Computed values

r²SCAN+rVV10 predicts that Sr3SnO4 (Amm2) has a volume of 16.9 Å³ per atom.
GFN1-xTB (tight binding) gives Ga3AlN4 (R3m) a volume of 12.8 Å³ per atom.
rVV10 gives InBrI2 (Cm) a volume of 40.5 Å³ per atom.
rVV10 gives RuNO2F6 (Cmmm) (at 4.5 GPa) (remark: doubtful: it relaxed to a cell whose proportions differ from the given one's by over 8%) a volume of 11.5 Å³ per atom.
r2SCAN gives NaYLuF7 (Amm2) a volume of 16.3 Å³ per atom.
r2SCAN predicts that Lu2AsTe (R-3m) has a volume of 25.1 Å³ per atom.
PBEsol gives CuAu-ordered CuInS2 (P-4m2) (-1% biaxial strain in the (001) plane) a volume of 20.6 Å³ per atom. Experimentally, unstrained CuInS2 (I-42d) has a volume of 21.22 Å³/atom (diffraction).
optB88-vdW gives KIO3 (P63) a volume of 21.4 Å³ per atom. Experimentally, KIO3 (P1) has a volume of 17.78 Å³/atom (diffraction).